Within DFT (r2SCAN), BeCd2ZnS4 [R3m] is found to have a lattice parameter along the a axis of 3.868 angstrom, a length of lattice vector c of 38.94 angstrom, a calculated density of 4.219 g cm⁻³ and a mean nearest-neighbour distance of 2.325 angstrom.
In2BNP2 [Cm] (-0.75% uniaxial deformation along [001]) was studied in DFT (r2SCAN), where its lattice parameter along the a axis equals 11.86 angstrom, its lattice parameter b equals 3.610 angstrom, its length of lattice vector c equals 5.255 angstrom, its calculated density equals 5.131 g cm⁻³, its mean nearest-neighbour distance equals 1.934 angstrom and its shortest In–neighbor distance in the first coordination shell equals 2.203 angstrom.
Within DFT (r2SCAN), K2PbSe2O8 [R-3m] is found to have a lattice parameter along the a axis of 5.699 angstrom, a length of lattice vector c of 21.15 angstrom, a calculated density of 4.784 g cm⁻³ and a mean nearest-neighbour distance of 1.874 angstrom. As measured, it has a = 5.706, c = 21.134 Å (298 K, powder X-ray diffraction).
YNbSe4 [C2/c] was studied in DFT (r2SCAN), where its lattice parameter along the a axis equals 8.160 angstrom, its lattice parameter b equals 14.16 angstrom, its length of lattice vector c equals 6.442 angstrom, its calculated density equals 5.525 g cm⁻³, its mean nearest-neighbour distance equals 2.578 angstrom and its β (conventional cell) equals 126.5 degrees.
Within DFT (r2SCAN), Li2PbGeS4 [I-42m] is found to have a lattice parameter along the a axis of 6.523 angstrom, a length of lattice vector c of 7.871 angstrom, a calculated density of 4.184 g cm⁻³, a mean nearest-neighbour distance of 2.384 angstrom, a shortest Pb–neighbor distance in the first coordination shell of 3.070 angstrom and a distance from Pb to its farthest first-shell neighbor of 3.227 angstrom. In the lab, Li2PbGeS4 (I-42m) shows a = 6.522, c = 7.76 Å and a density of 4.244 g/cm³ (tetragonal, 173 K, calculated from X-ray cell).
CsC2O2 [C2/m] was studied in DFT-PBEsol, where its lattice parameter along the a axis equals 11.17 angstrom, its lattice parameter b equals 7.005 angstrom, its length of lattice vector c equals 4.769 angstrom, its calculated density equals 3.365 g cm⁻³, its mean nearest-neighbour distance equals 1.611 angstrom and its β (conventional cell) equals 91.04 degrees. Measurements on CsC2O2 (C2/m) find a = 11.177, b = 7.045, c = 4.742 Å (295 K, X-ray powder diffraction, on the paper's own axes).
Within DFT (r2SCAN), In8SnPb [C2/m] ((010) in-plane biaxial strain of -0.8%) is found to have a lattice parameter along the a axis of 27.98 angstrom, a lattice parameter b of 3.516 angstrom, a length of lattice vector c of 5.567 angstrom, a calculated density of 7.696 g cm⁻³, a mean nearest-neighbour distance of 3.245 angstrom and a shortest Sn–neighbor distance in the first coordination shell of 3.274 angstrom.
Within DFT (r2SCAN), In4As2NP [Cm] (0.5 GPa) is found to have a lattice parameter along the a axis of 15.03 angstrom, a lattice parameter b of 4.080 angstrom, a length of lattice vector c of 7.048 angstrom, a calculated density of 5.668 g cm⁻³, a mean nearest-neighbour distance of 2.388 angstrom and a shortest In–neighbor distance in the first coordination shell of 2.224 angstrom.
La3TlC [Pm-3m] was studied in DFT-PBEsol, where its lattice parameter along the a axis equals 5.162 angstrom, its calculated density equals 7.644 g cm⁻³ and its mean nearest-neighbour distance equals 2.795 angstrom.
YZn2Ga2 [Fmmm] was studied in DFT (r2SCAN), where its lattice parameter along the a axis equals 5.746 angstrom, its lattice parameter b equals 5.783 angstrom, its length of lattice vector c equals 10.78 angstrom, its calculated density equals 6.660 g cm⁻³, its mean nearest-neighbour distance equals 2.582 angstrom and its mean separation ⟨d⟩ between gallium and its 4 closest neighbors equals 2.538 angstrom.
Within DFT (r2SCAN), La6As2SbBi3 [C2/m] is found to have a lattice parameter along the a axis of 20.02 angstrom, a lattice parameter b of 4.580 angstrom, a length of lattice vector c of 9.201 angstrom, a calculated density of 7.014 g cm⁻³, a mean nearest-neighbour distance of 3.183 angstrom and a β (conventional cell) of 103.5 degrees.
Within DFT (r2SCAN), Tl2CdZnF6 [P4/mmm] (2 GPa) is found to have a lattice parameter along the a axis of 4.264 angstrom, a length of lattice vector c of 8.385 angstrom, a calculated density of 7.631 g cm⁻³, a mean nearest-neighbour distance of 2.229 angstrom, a shortest F–neighbor distance in the first coordination shell of 1.933 angstrom and a distance from F to its farthest first-shell neighbor of 2.132 angstrom.
NiPtSb2 [P-3m1] was studied in DFT (r2SCAN), where its lattice parameter along the a axis equals 4.068 angstrom, its length of lattice vector c equals 5.295 angstrom, its calculated density equals 10.88 g cm⁻³, its mean nearest-neighbour distance equals 2.649 angstrom and its mean separation ⟨d⟩ between nickel and its 8 closest neighbors equals 2.649 angstrom.
InGaAl2N4 [I-42m] ((001) in-plane biaxial strain of +1.2%) was studied in DFT (r2SCAN), where its lattice parameter along the a axis equals 4.620 angstrom, its length of lattice vector c equals 8.935 angstrom, its calculated density equals 5.129 g cm⁻³, its mean nearest-neighbour distance equals 1.950 angstrom, its shortest Al–neighbor distance in the first coordination shell equals 1.916 angstrom and its distance from Al to its farthest first-shell neighbor equals 1.916 angstrom.
Ca2Au2PSb [P3m1] (3 GPa) was studied in DFT (r2SCAN), where its lattice parameter along the a axis equals 4.439 angstrom, its length of lattice vector c equals 7.775 angstrom, its calculated density equals 7.843 g cm⁻³, its mean nearest-neighbour distance equals 2.757 angstrom, its shortest P–neighbor distance in the first coordination shell equals 2.570 angstrom and its distance from P to its farthest first-shell neighbor equals 2.570 angstrom.
Within DFT (r2SCAN), strontium gallate [P21] is found to have a lattice parameter along the a axis of 5.316 angstrom, a lattice parameter b of 8.986 angstrom, a length of lattice vector c of 8.492 angstrom, a calculated density of 4.777 g cm⁻³, a mean nearest-neighbour distance of 1.931 angstrom and a β (conventional cell) of 93.75 degrees.
Within DFT (r2SCAN), SrCaAl2Si2O8F2 [C2] ((010) in-plane biaxial strain of -0.75%) is found to have a lattice parameter along the a axis of 6.461 angstrom, a lattice parameter b of 8.629 angstrom, a length of lattice vector c of 6.913 angstrom, a calculated density of 3.824 g cm⁻³, a mean nearest-neighbour distance of 1.771 angstrom and a shortest Sr–neighbor distance in the first coordination shell of 2.386 angstrom.
Within hybrid DFT (HSE06), Cu2Ga2Se3S [C2] (at 2 GPa) is found to have a lattice parameter along the a axis of 12.15 angstrom, a lattice parameter b of 5.538 angstrom, a length of lattice vector c of 5.513 angstrom, a calculated density of 5.360 g cm⁻³, a mean nearest-neighbour distance of 2.331 angstrom and a shortest S–neighbor distance in the first coordination shell of 2.281 angstrom.
Within HSE06+D3, CuAu-ordered copper aluminium diselenide (-0.8% uniaxial deformation along [110]) is found to have a lattice parameter along the a axis of 3.880 angstrom, a length of lattice vector c of 5.720 angstrom, a calculated density of 4.792 g cm⁻³, a mean nearest-neighbour distance of 2.457 angstrom, a shortest Cu–neighbor distance in the first coordination shell of 2.457 angstrom and a distance from Cu to its farthest first-shell neighbor of 2.761 angstrom. In experiments on unstrained CuAlSe2 (chalcopyrite, I-42d), the density is 4.7 g/cm³.
Within hybrid DFT (HSE06), Zn6SeSTe4 [I222] (-0.8% biaxial strain in the (010) plane) is found to have a lattice parameter along the a axis of 4.222 angstrom, a lattice parameter b of 7.157 angstrom, a length of lattice vector c of 18.73 angstrom, a calculated density of 5.948 g cm⁻³, a mean nearest-neighbour distance of 2.558 angstrom and a shortest S–neighbor distance in the first coordination shell of 2.448 angstrom.
Within DFT (r2SCAN), WNi3 [Pm-3n] is found to have a lattice parameter along the a axis of 4.552 angstrom, a calculated density of 12.67 g cm⁻³ and a mean nearest-neighbour distance of 2.343 angstrom.
Within DFT (r2SCAN), In2SbGaAlAs5 [Cm] is found to have a lattice parameter along the a axis of 21.13 angstrom, a lattice parameter b of 4.180 angstrom, a length of lattice vector c of 6.174 angstrom, a calculated density of 5.099 g cm⁻³, a mean nearest-neighbour distance of 2.515 angstrom and a β (conventional cell) of 100.7 degrees.
Within DFT (r2SCAN), AgHg2InSe4 [I-42m] (-3% biaxial strain in the (001) plane) is found to have a lattice parameter along the a axis of 5.983 angstrom, a length of lattice vector c of 12.66 angstrom, a calculated density of 6.885 g cm⁻³, a mean nearest-neighbour distance of 2.624 angstrom, a shortest Ag–neighbor distance in the first coordination shell of 2.624 angstrom and a distance from Ag to its farthest first-shell neighbor of 2.624 angstrom.
Within DFT (r2SCAN), Au2AsPO8 [C2] (+2.4% uniaxial deformation along [010]) (remark: doubtful: two programs disagree under PBEsol) is found to have a lattice parameter along the a axis of 7.811 angstrom, a lattice parameter b of 5.925 angstrom, a mean nearest-neighbour distance of 1.682 angstrom, a shortest As–neighbor distance in the first coordination shell of 1.696 angstrom and a distance from As to its farthest first-shell neighbor of 1.701 angstrom.